Calculated properties

Q: What does GGA-PBEsol give for rhombohedral Cu₃O₂ (#166)?
A: The cell length a is 5.818 Å, the lattice constant c is 6.302 Å, the ρ is 6.003 g/cm^3 and the average nearest-neighbor distance ⟨dNN⟩ is 1.809 Å.

Task: estimate the r²SCAN result for hexagonal Hf₂S (#194) (uniaxial [1-100] strain of -2.4%).
Answer: cell length a 3.328 Å, lattice constant c 11.80 Å, ρ 11.23 g/cm^3, average nearest-neighbor distance ⟨dNN⟩ 2.613 Å, minimum first-shell distance around S 2.613 Å and d_max from S to its first coordination shell 2.629 Å
As measured, unstrained Hf2S (P63/mmc) has a density of 11 g/cm³ (x-ray). As measured, unstrained Hf2S (anti-2Ha-NbS2 type, P63/mmc) has a = 3.37, c = 11.79 Å.

Task: estimate the GGA-PBEsol result for Fe3Sn2 (R-3m).
Answer: cell length a 5.248 Å, lattice constant c 19.44 Å, ρ 8.703 g/cm^3, average nearest-neighbor distance ⟨dNN⟩ 2.570 Å, minimum first-shell distance around Fe 2.515 Å and d_max from Fe to its first coordination shell 2.733 Å
Experimentally, Fe3Sn2 (R-3m) has a = 5.344, c = 19.845 Å (rhombohedral).

Task: estimate the HSE06+D3 result for tetragonal CSe₂ (#136) (at 1 GPa).
Answer: cell length a 5.377 Å, lattice constant c 6.052 Å, ρ 3.226 g/cm^3, average nearest-neighbor distance ⟨dNN⟩ 1.683 Å, minimum first-shell distance around Se 1.683 Å and d_max from Se to its first coordination shell 1.683 Å

Q: What does r²SCAN give for hexagonal W₃N (#182)?
A: The cell length a is 5.088 Å, the lattice constant c is 4.740 Å, the ρ is 17.67 g/cm^3, the average nearest-neighbor distance ⟨dNN⟩ is 2.098 Å, the minimum first-shell distance around N is 2.098 Å and the d_max from N to its first coordination shell is 2.098 Å.

Task: estimate the HSE result for tetragonal BeCd₃S₄ (#121) (uniaxial [110] strain of +2%).
Answer: cell length a 5.692 Å, lattice constant c 10.99 Å, ρ 4.427 g/cm^3, average nearest-neighbor distance ⟨dNN⟩ 2.290 Å, minimum first-shell distance around S 2.131 Å and d_max from S to its first coordination shell 2.144 Å

Task: estimate the HSE result for Ba2SiO4 (P21/m) (-2.4% biaxial strain in the (100) plane).
Answer: cell length a 5.968 Å, lattice parameter b 5.586 Å, lattice constant c 7.592 Å, ρ 4.943 g/cm^3, average nearest-neighbor distance ⟨dNN⟩ 1.921 Å and minimum first-shell distance around Si 1.630 Å
As measured, unstrained Ba2SiO4 (Pnma) has a density of 5.4 g/cm³.

Q: What does HSE give for Al4As3Sb (R3m) (+1% uniaxial strain along [0001])?
A: The cell length a is 4.091 Å, the lattice constant c is 40.66 Å, the ρ is 3.842 g/cm^3, the average nearest-neighbor distance ⟨dNN⟩ is 2.491 Å, the minimum first-shell distance around As is 2.470 Å and the d_max from As to its first coordination shell is 2.494 Å.

Q: What does r²SCAN give for orthorhombic ZrNiSi₃ (#65) (at 3 GPa)?
A: The cell length a is 3.863 Å, the lattice parameter b is 20.15 Å, the lattice constant c is 3.770 Å, the ρ is 5.301 g/cm^3, the average nearest-neighbor distance ⟨dNN⟩ is 2.317 Å and the minimum first-shell distance around Si is 2.155 Å.

Task: estimate the HSE result for palmierite-type Sr₃V₂O₈.
Answer: cell length a 5.643 Å, lattice constant c 20.06 Å, ρ 4.438 g/cm^3, average nearest-neighbor distance ⟨dNN⟩ 1.878 Å, minimum first-shell distance around Sr 2.418 Å and d_max from Sr to its first coordination shell 2.888 Å
When it is measured, a = 5.62, c = 20.113 Å (powder, 295 K, X-ray diffraction).

Q: What does r²SCAN give for tetragonal TaNi₄Al₅ (#123) ((001) in-plane biaxial strain of +1.5%)?
A: The cell length a is 2.908 Å, the lattice constant c is 15.16 Å, the ρ is 7.133 g/cm^3, the average nearest-neighbor distance ⟨dNN⟩ is 2.520 Å, the minimum first-shell distance around Ni is 2.474 Å and the d_max from Ni to its first coordination shell is 2.494 Å.

Task: estimate the r²SCAN+D3(BJ) result for triclinic C₉H₄Cl₃IO (#2) (at 1.5 GPa).
Answer: cell length a 3.973 Å, lattice parameter b 10.01 Å, lattice constant c 12.88 Å, ρ 2.464 g/cm^3, average nearest-neighbor distance ⟨dNN⟩ 1.333 Å and minimum first-shell distance around Cl 1.716 Å
When C9H4Cl3IO (P-1) is measured, a = 4.266, b = 10.494, c = 13.381 Å (single crystal, 296 K, single-crystal X-ray diffraction, on the paper's own axes).

Q: What does r²SCAN+D3(BJ) give for monoclinic C₈H₁₂ (#15) (at 4 GPa)?
A: The cell length a is 13.64 Å, the lattice parameter b is 5.534 Å, the lattice constant c is 8.030 Å, the ρ is 1.363 g/cm^3, the average nearest-neighbor distance ⟨dNN⟩ is 1.121 Å and the minimum first-shell distance around C is 1.077 Å.
When C8H12 (C2/c) is measured, b = 6.072 Å (103 K, diffraction, on the paper's own axes).

Q: What does r²SCAN give for PdInF6 (P-1)?
A: The cell length a is 5.033 Å, the lattice parameter b is 5.088 Å, the lattice constant c is 5.578 Å, the ρ is 5.121 g/cm^3, the average nearest-neighbor distance ⟨dNN⟩ is 1.995 Å and the minimum first-shell distance around Pd is 1.966 Å.

Task: estimate the HSE06+D3 result for rhombohedral SiCl₃ (#148) (at 0.5 GPa).
Answer: cell length a 6.232 Å, lattice constant c 20.78 Å, ρ 1.917 g/cm^3, average nearest-neighbor distance ⟨dNN⟩ 2.025 Å, minimum first-shell distance around Cl 2.025 Å and d_max from Cl to its first coordination shell 2.025 Å

Task: estimate the r²SCAN+D3(BJ) result for monoclinic Sc₂Bi₂Sb₂Te₉ (#8).
Answer: cell length a 21.07 Å, lattice parameter b 4.236 Å, lattice constant c 14.43 Å, ρ 6.393 g/cm^3, average nearest-neighbor distance ⟨dNN⟩ 2.942 Å and ∠(a, c) of the conventional cell 129.9 deg

Q: What does r²SCAN give for cubic Sc₂Hg₃Sb₄ (#215)?
A: The cell length a is 6.599 Å, the ρ is 6.812 g/cm^3, the average nearest-neighbor distance ⟨dNN⟩ is 2.854 Å, the minimum first-shell distance around Sc is 2.848 Å and the d_max from Sc to its first coordination shell is 2.866 Å.

Task: estimate the r²SCAN result for tetragonal Hf₆Zn₄InPb (#139) ((001) in-plane biaxial strain of +3%).
Answer: cell length a 4.491 Å, lattice constant c 23.35 Å, ρ 11.67 g/cm^3, average nearest-neighbor distance ⟨dNN⟩ 2.900 Å, minimum first-shell distance around Pb 3.176 Å and d_max from Pb to its first coordination shell 3.220 Å

Task: estimate the r²SCAN result for Hg2Ge2PAs3 (C2).
Answer: cell length a 8.374 Å, lattice parameter b 11.25 Å, lattice constant c 8.373 Å, ρ 6.753 g/cm^3, average nearest-neighbor distance ⟨dNN⟩ 2.453 Å and ∠(a, c) of the conventional cell 90.30 deg

Q: What does r²SCAN give for orthorhombic LaYAl₂O₆ (#44) (uniaxial [100] strain of +1.6%)?
A: The cell length a is 5.381 Å, the lattice parameter b is 7.444 Å, the lattice constant c is 5.309 Å, the ρ is 5.899 g/cm^3, the average nearest-neighbor distance ⟨dNN⟩ is 1.985 Å and the minimum first-shell distance around Al is 1.884 Å.

Task: estimate the r²SCAN result for trigonal Rh₂AlIn (#164).
Answer: cell length a 4.380 Å, lattice constant c 10.80 Å, ρ 9.655 g/cm^3 and average nearest-neighbor distance ⟨dNN⟩ 2.572 Å

Task: estimate the HSE result for orthorhombic La₃TiO₄Cl₅ (#62).
Answer: cell length a 16.87 Å, lattice parameter b 4.056 Å, lattice constant c 14.75 Å, ρ 4.644 g/cm^3, average nearest-neighbor distance ⟨dNN⟩ 2.420 Å and minimum first-shell distance around La 2.269 Å
When it is measured, a = 16.76, b = 4.099, c = 14.634 Å (single crystal, single-crystal structure determination, on the paper's own axes).

Task: estimate the HSE result for NaAg2AlF6 (Fm-3m) (at 1.5 GPa).
Answer: cell length a 7.942 Å, ρ 5.034 g/cm^3, average nearest-neighbor distance ⟨dNN⟩ 2.040 Å, minimum first-shell distance around F 1.800 Å, d_max from F to its first coordination shell 1.800 Å and relative volume change -2.170 %

Task: estimate the r²SCAN result for rhombohedral Al₇Sb₅As₂ (#160) ((0001) in-plane biaxial strain of +2%).
Answer: cell length a 4.358 Å, lattice constant c 72.59 Å, ρ 3.954 g/cm^3, average nearest-neighbor distance ⟨dNN⟩ 2.609 Å, minimum first-shell distance around Sb 2.671 Å and d_max from Sb to its first coordination shell 2.675 Å